DFT results

[PW91] CdMnTe2 [Cm]: magnetic moment per atom = 0.0 μB/atom
[r2SCAN] LaRh2As2 [P4/nmm], biaxially strained by -0.75% in the (001) plane: lattice strain Δd/d_0 of the (001) planes = 0.839 %
[PBEsol] Zr2SnO3 [P-6m2]: formation energy per atom = -2.2 eV/atom
[PBEsol] Bi5SbSeTe8, freestanding sheet, +1.5% uniaxial strain along the shortest lattice vector: E_vac − E_CBM = 4.6 eV
[PBE] WMoO6 [Cmmm]: unit cell dimension a = 7.436 Å, b = 12.88 Å, lattice constant c = 7.643 Å, density ρ = 5.114 g/cm^3, mean nearest-neighbour distance = 1.911 Å
[MACE-MPA-0 (machine-learned potential)] Ta4Co7Ge6 [Im-3m]: mean atomic volume = 13 Å³/atom
[PBE] Hf4CP4 [I4/mmm], biaxially strained by -1.2% in the (001) plane: strain energy = 3.827 meV atom⁻¹, half-trace of the in-plane stress tensor (compression negative) = -2.147 GPa
[PBEsol] KInClBr [P4mm]: formation energy per atom = -1.3 eV/atom
[r2SCAN] HfTiO4 [P-4m2] (remark: doubtful: it includes the strain energy of another functional's geometry): formation energy per atom = -3.5 eV/atom; vs experiment: HfTiO4 (orthorhombic alpha-PbO2 type, disordered, Pbcn): formation enthalpy -2034 kJ/mol, or -3.513 eV/atom (powder, 298 K, oxide-melt solution calorimetry with tabulated oxide enthalpies)
[LDA] GeSi2O6 [C2], +0.8% strain applied along the [001] axis: CBM effective mass = 0.59 m0
[PBE] Ti2CN [P-3m1], +2.25% strain applied along the [0001] axis: mean atomic volume = 10 Å³/atom
[SevenNet-l3i5 (machine-learned potential)] CsPbCl3 [R3m], -0.5% biaxial strain in the (0001) plane (remark: doubtful): minimum optical phonon frequency ω_min at the Γ point (imaginary modes negative) = 17.08 1/cm